Simulation summary

[GGA-PBEsol] SiGe (P-6m2, #187), -1.2% biaxial strain in the (10-10) plane: Voigt–Reuss–Hill shear modulus = 56.35 GPa, Hill Young's modulus EH = 139.3 GPa, strain-induced change in total energy = 3.746 meV/atom, avg. in-plane stress (+ = tension) = -2.375 GPa, Poisson's ratio (Voigt–Reuss–Hill average) = 0.236, polycrystalline longitudinal sound velocity = 6.380 km s⁻¹
[GGA-PBEsol] MgZn3S4 (P-43m, #215): Voigt–Reuss–Hill shear modulus = 27.78 GPa, Hill Young's modulus EH = 73.86 GPa, highest Γ-point phonon frequency of the simulation cell = 363.8 cm^-1, ΔE_mix vs. F-43m ZnS and F-43m MgS = 11.36 meV/atom, Poisson's ratio (Voigt–Reuss–Hill average) = 0.329, polycrystalline longitudinal sound velocity = 5.496 km s⁻¹
[GGA-PBEsol] GaAlP2 (P-4m2, #115): Voigt–Reuss–Hill shear modulus = 49.07 GPa, Hill Young's modulus EH = 123.6 GPa, elastic stiffness coefficient c11 = 160.5 GPa, elastic stiffness coefficient c12 = 33.54 GPa, elastic stiffness coefficient c13 = 63.07 GPa
[PET-OMAD-S (machine-learned potential)] pyrite-type ruthenium diselenide, at 6 GPa: Voigt–Reuss–Hill shear modulus = 109.8 GPa, Hill Young's modulus EH = 272.6 GPa, elastic stiffness coefficient c11 = 360.2 GPa, elastic stiffness coefficient c12 = 82.93 GPa, elastic stiffness coefficient c44 = 93.95 GPa, Poisson's ratio (Voigt–Reuss–Hill average) = 0.241
[GGA-PBE] zinc-blende AlP (F-43m): Voigt–Reuss–Hill shear modulus = 47.22 GPa, Hill Young's modulus EH = 119.1 GPa, elastic stiffness coefficient c11 = 125.9 GPa, elastic stiffness coefficient c12 = 61.34 GPa, elastic stiffness coefficient c44 = 60.93 GPa, highest Γ-point phonon frequency of the simulation cell = 426.3 cm^-1
[SevenNet-0 (machine-learned potential)] PtCuAl3 (P3m1, #156): Voigt–Reuss–Hill shear modulus = 27.36 GPa, Hill Young's modulus EH = 76.51 GPa, elastic stiffness coefficient c11 = 166.5 GPa, elastic stiffness coefficient c12 = 107.5 GPa, elastic stiffness coefficient c13 = 94.22 GPa, elastic stiffness coefficient c33 = 205.4 GPa
[PET-OMAD-S (machine-learned potential)] HfTiC2 (I4_1/amd, #141): Voigt–Reuss–Hill shear modulus = 157.9 GPa, Hill Young's modulus EH = 392.1 GPa, elastic stiffness coefficient c11 = 527.1 GPa, elastic stiffness coefficient c12 = 112.1 GPa, elastic stiffness coefficient c13 = 115.9 GPa, elastic stiffness coefficient c33 = 536.4 GPa
[PET-OMAD-S (machine-learned potential)] Sc4S3N (Pm-3m, #221): Voigt–Reuss–Hill shear modulus = 76.57 GPa, Hill Young's modulus EH = 188.3 GPa, highest Γ-point phonon frequency of the simulation cell = 409.5 cm^-1, Poisson's ratio (Voigt–Reuss–Hill average) = 0.230, polycrystalline longitudinal sound velocity = 7.506 km s⁻¹, shear sound speed (polycrystalline) = 4.445 km s⁻¹
[MACE-MPA-0 (machine-learned potential)] ZnCS3 (R-3c, #167): Voigt–Reuss–Hill shear modulus = 17.45 GPa, Hill Young's modulus EH = 47.75 GPa, elastic stiffness coefficient c11 = 100.3 GPa, elastic stiffness coefficient c12 = 61.02 GPa, elastic stiffness coefficient c13 = 41.62 GPa, elastic stiffness coefficient c33 = 71.52 GPa
[PET-OMAD-S (machine-learned potential)] CdHg3S4 (Cm, #8): Voigt–Reuss–Hill shear modulus = 13.98 GPa, Hill Young's modulus EH = 38.87 GPa, highest Γ-point phonon frequency of the simulation cell = 287.8 cm^-1, ΔE_mix vs. P63mc CdS and P63mc HgS = 2.050 meV/atom, Poisson's ratio (Voigt–Reuss–Hill average) = 0.390, polycrystalline longitudinal sound velocity = 3.342 km s⁻¹
[GGA-PBEsol] wurtzite indium(III) nitride: Voigt–Reuss–Hill shear modulus = 54.20 GPa, Hill Young's modulus EH = 143.6 GPa, elastic stiffness coefficient c11 = 215.8 GPa, elastic stiffness coefficient c12 = 107.7 GPa, elastic stiffness coefficient c13 = 88.95 GPa, elastic stiffness coefficient c33 = 223.0 GPa; vs experiment: C12 = 104 GPa (298 K); InN (P63mc): C11 = 225 GPa (film, grazing-incidence inelastic x-ray scattering), C13 = 108 GPa (film, grazing-incidence inelastic x-ray scattering), C33 = 265 GPa (film, grazing-incidence inelastic x-ray scattering)
[GGA-PBEsol] cubic aluminium antimonide, +3% biaxial strain in the (110) plane: Voigt–Reuss–Hill shear modulus = 28.45 GPa, Hill Young's modulus EH = 70.19 GPa, strain-induced change in total energy = 17.60 meV/atom, avg. in-plane stress (+ = tension) = 3.101 GPa, Poisson's ratio (Voigt–Reuss–Hill average) = 0.234; vs experiment: unstrained AlSb (F-43m): shear modulus = 31.9 GPa; unstrained AlSb (zincblende, F-43m): Young's modulus = 79.4 GPa (isotropic polycrystal average), Poisson's ratio = 0.33
[PET-OMAD-S (machine-learned potential)] TiNi2Sn (Fm-3m, #225): Voigt–Reuss–Hill shear modulus = 39.71 GPa, Hill Young's modulus EH = 110.0 GPa, elastic stiffness coefficient c11 = 180.1 GPa, elastic stiffness coefficient c12 = 149.3 GPa, elastic stiffness coefficient c44 = 73.26 GPa, Poisson's ratio (Voigt–Reuss–Hill average) = 0.385
[GGA-PBEsol] AlInSb2 (P-4m2, #115): Voigt–Reuss–Hill shear modulus = 24.64 GPa, Hill Young's modulus EH = 63.20 GPa, highest Γ-point phonon frequency of the simulation cell = 308.5 cm^-1, ΔE_mix vs. F-43m AlSb and F-43m InSb = 7.220 meV/atom, Poisson's ratio (Voigt–Reuss–Hill average) = 0.283, polycrystalline longitudinal sound velocity = 4.022 km s⁻¹
[Stillinger-Weber (force field)] HgZnSSe (R3m, #160): Voigt–Reuss–Hill shear modulus = 25.45 GPa, Hill Young's modulus EH = 67.94 GPa, elastic stiffness coefficient c11 = 100.4 GPa, elastic stiffness coefficient c12 = 51.11 GPa, elastic stiffness coefficient c13 = 49.22 GPa, elastic stiffness coefficient c33 = 116.7 GPa
[PET-OMat-S (machine-learned potential)] Ta2NbCN2 (Amm2): Voigt–Reuss–Hill shear modulus = 168.9 GPa, Hill Young's modulus EH = 424.8 GPa, Poisson's ratio (Voigt–Reuss–Hill average) = 0.257, polycrystalline longitudinal sound velocity = 6.666 km s⁻¹, shear sound speed (polycrystalline) = 3.811 km s⁻¹, Debye temperature from elastic constants = 554.2 K
[PET-OMat-S (machine-learned potential)] Mo3Al (Immm, #71): Voigt–Reuss–Hill shear modulus = 86.72 GPa, Hill Young's modulus EH = 227.8 GPa, Poisson's ratio (Voigt–Reuss–Hill average) = 0.314, polycrystalline longitudinal sound velocity = 6.162 km s⁻¹, shear sound speed (polycrystalline) = 3.211 km s⁻¹, Debye temperature from elastic constants = 428.7 K
[GGA-PBEsol] vacancy-ordered double perovskite rubidium hexabromotellurate(IV) (Fm-3m, #225): Voigt–Reuss–Hill shear modulus = 6.51 GPa, Hill Young's modulus EH = 16.71 GPa, elastic stiffness coefficient c11 = 19.30 GPa, elastic stiffness coefficient c12 = 9.63 GPa, elastic stiffness coefficient c44 = 7.95 GPa
[PET-OMAD-S (machine-learned potential)] Nowotny–Juza lithium zinc phosphide: Voigt–Reuss–Hill shear modulus = 54.17 GPa, Hill Young's modulus EH = 128.5 GPa, elastic stiffness coefficient c11 = 130.6 GPa, elastic stiffness coefficient c12 = 36.93 GPa, elastic stiffness coefficient c44 = 59.69 GPa, Poisson's ratio (Voigt–Reuss–Hill average) = 0.186
[GGA-PBEsol] rock-salt zinc(II) oxide: Voigt–Reuss–Hill shear modulus = 69.27 GPa, Hill Young's modulus EH = 185.0 GPa, elastic stiffness coefficient c11 = 257.5 GPa, elastic stiffness coefficient c12 = 152.0 GPa, elastic stiffness coefficient c44 = 83.13 GPa; vs experiment: ZnO (P63mc): Young's modulus = 123.6 GPa (single crystal, 298 K); ZnO (zincite, P63mc): shear modulus = 44.2 GPa (polycrystal, 298 K, 99% dense, ultrasonic interferometry)
[GGA-PBEsol] SrGaSnH (P3m1), +0.8% biaxial strain in the (0001) plane: Voigt–Reuss–Hill shear modulus = 33.00 GPa, Hill Young's modulus EH = 78.33 GPa, elastic stiffness coefficient c11 = 111.1 GPa, elastic stiffness coefficient c12 = 26.09 GPa, elastic stiffness coefficient c13 = 18.89 GPa
[GGA-PBEsol] FeSi-type osmium monosilicide (P2_13, #198): Voigt–Reuss–Hill shear modulus = 84.02 GPa, Hill Young's modulus EH = 225.1 GPa, elastic stiffness coefficient c11 = 275.4 GPa, elastic stiffness coefficient c12 = 212.8 GPa, elastic stiffness coefficient c44 = 158.6 GPa
[PET-OMAD-S (machine-learned potential)] Ca2Pd2Mg (Immm, #71): Voigt–Reuss–Hill shear modulus = 25.89 GPa, Hill Young's modulus EH = 67.50 GPa, Poisson's ratio (Voigt–Reuss–Hill average) = 0.303, polycrystalline longitudinal sound velocity = 4.381 km s⁻¹, shear sound speed (polycrystalline) = 2.327 km s⁻¹, Debye temperature from elastic constants = 276.1 K
[PET-MAD-S 1.6 (machine-learned potential)] AuCu3-type YIn3 (Pm-3m): Voigt–Reuss–Hill shear modulus = 26.77 GPa, Hill Young's modulus EH = 68.81 GPa, elastic stiffness coefficient c11 = 81.29 GPa, elastic stiffness coefficient c12 = 39.47 GPa, elastic stiffness coefficient c44 = 31.58 GPa, Poisson's ratio (Voigt–Reuss–Hill average) = 0.285
[PET-OMAD-S (machine-learned potential)] Mg3Lu2Sc (P-3m1): Voigt–Reuss–Hill shear modulus = 23.11 GPa, Hill Young's modulus EH = 59.50 GPa, highest Γ-point phonon frequency of the simulation cell = 232.2 cm^-1, ΔE_mix vs. Pm-3m MgLu and Pm-3m MgSc = 20.58 meV/atom, Poisson's ratio (Voigt–Reuss–Hill average) = 0.287, polycrystalline longitudinal sound velocity = 3.791 km s⁻¹
[PET-OMAD-S (machine-learned potential)] Sr2CaNBi (P4/mmm, #123): Voigt–Reuss–Hill shear modulus = 39.71 GPa, Hill Young's modulus EH = 93.00 GPa, highest Γ-point phonon frequency of the simulation cell = 393.6 cm^-1, Poisson's ratio (Voigt–Reuss–Hill average) = 0.171, polycrystalline longitudinal sound velocity = 4.231 km s⁻¹, shear sound speed (polycrystalline) = 2.665 km s⁻¹
[GGA-PBEsol] ScAlN2 (P-4m2), -1.6% biaxial strain in the (001) plane: Voigt–Reuss–Hill shear modulus = 53.13 GPa, Hill Young's modulus EH = 144.9 GPa, elastic stiffness coefficient c11 = 315.2 GPa, elastic stiffness coefficient c12 = 61.44 GPa, elastic stiffness coefficient c13 = 146.1 GPa
[PET-OMAD-S (machine-learned potential)] Cs4ClF3 (Pm-3m, #221): Voigt–Reuss–Hill shear modulus = 9.53 GPa, Hill Young's modulus EH = 25.02 GPa, highest Γ-point phonon frequency of the simulation cell = 186.0 cm^-1, Poisson's ratio (Voigt–Reuss–Hill average) = 0.312, polycrystalline longitudinal sound velocity = 2.899 km s⁻¹, shear sound speed (polycrystalline) = 1.514 km s⁻¹
[GGA-PBEsol] hexagonal chromium disilicide: Voigt–Reuss–Hill shear modulus = 167.1 GPa, Hill Young's modulus EH = 396.7 GPa, elastic stiffness coefficient c11 = 434.3 GPa, elastic stiffness coefficient c12 = 73.72 GPa, elastic stiffness coefficient c13 = 111.7 GPa; vs experiment: shear modulus = 153.3 GPa (single crystal), Young's modulus = 354.6 GPa (single crystal), C11 = 372.2 GPa (single crystal), C12 = 45.3 GPa (single crystal), C13 = 82.6 GPa (single crystal)
[PET-OMat-S (machine-learned potential)] Ti2Li (P6_3/mmc, #194): Voigt–Reuss–Hill shear modulus = 32.57 GPa, Hill Young's modulus EH = 85.13 GPa, elastic stiffness coefficient c11 = 111.8 GPa, elastic stiffness coefficient c12 = 57.76 GPa, elastic stiffness coefficient c13 = 47.70 GPa, elastic stiffness coefficient c33 = 132.0 GPa
[PET-OMAD-S (machine-learned potential)] CaCd2Sb2 (P-3m1): Voigt–Reuss–Hill shear modulus = 18.28 GPa, Hill Young's modulus EH = 48.13 GPa, elastic stiffness coefficient c11 = 82.20 GPa, elastic stiffness coefficient c12 = 35.02 GPa, elastic stiffness coefficient c13 = 24.12 GPa, elastic stiffness coefficient c33 = 66.57 GPa
[GGA-PBEsol] In2GaN3 (I4/mmm): Voigt–Reuss–Hill shear modulus = 110.2 GPa, Hill Young's modulus EH = 276.1 GPa, elastic stiffness coefficient c11 = 355.2 GPa, elastic stiffness coefficient c12 = 75.46 GPa, elastic stiffness coefficient c13 = 131.1 GPa